Comparing methods with experiment: electron-phonon coupling

Zr2Ir (I4/mcm)
- calculated, PBEsol + SOC: 1.64
- lab: 0.83 (tetragonal CuAl2 type, by McMillan's formula, specific heat and Tc)

hexagonal MgB2
- calculated, DFT-PBEsol: 0.593
- calculated, DFT-r2SCAN: 0.683
- calculated, linear response in PBEsol: 0.58
- calculated, linear response in r²SCAN: 0.67
- lab: 0.9 (by McMillan's formula, from measured Tc and average phonon energy, mu* = 0.1 assumed)
- lab: 0.89 (polycrystal, 87.7% dense, by McMillan's formula, McMillan formula with Tc = 39 K)

IrGe (Pnma)
- calculated, Eliashberg theory (on r²SCAN's linear response, with PBEsol's spin-orbit correction): 0.82
- calculated, linear response in r²SCAN: 0.83
- calculated, DFT-r2SCAN: 0.82
- calculated, PBEsol + SOC: 0.8
- lab: 0.78 (polycrystal, by McMillan's formula, McMillan formula from measured Tc and calorimetric Debye temperature)

RbBi2 (Fd-3m)
- calculated, linear response in PBEsol: 0.91
- lab: 0.82 (single crystal, by McMillan's formula, McMillan formula from measured Tc and calorimetric Debye temperature)

AuCu3-type LaSn3
- calculated, DFT-r2SCAN: 1.11
- calculated, linear response in r²SCAN: 1.11
- calculated, DFT-PBEsol: 0.833
- calculated, PBEsol + SOC: 0.78
- lab: 0.8 (by McMillan's formula, experimental value quoted from Toxen et al.)

YNiSi3 (Cmmm)
- calculated, DFT-r2SCAN: 0.49
- lab: 0.43 (orthorhombic Cmmm, single crystal, by McMillan's formula, specific heat and Tc)

rock-salt SnAs (Fm-3m)
- calculated, linear response in PBEsol: 0.47
- calculated, DFT-r2SCAN: 0.548
- calculated, linear response in r²SCAN: 0.55
- calculated, PBEsol + SOC: 0.47
- lab: 0.62 (by McMillan's formula, from transport and heat capacity measurements)
- lab: 0.66 (single crystal, by McMillan's formula, inverted McMillan equation from Tc and calorimetric Debye temperature)
- lab: 0.7 (NaCl-type (rock salt), by McMillan's formula, heat capacity with McMillan formula)

Pd2HfIn (Fm-3m)
- calculated, DFT-r2SCAN: 0.85
- lab: 0.58 (polycrystal, by McMillan's formula, inverted McMillan formula from Tc and the Debye temperature)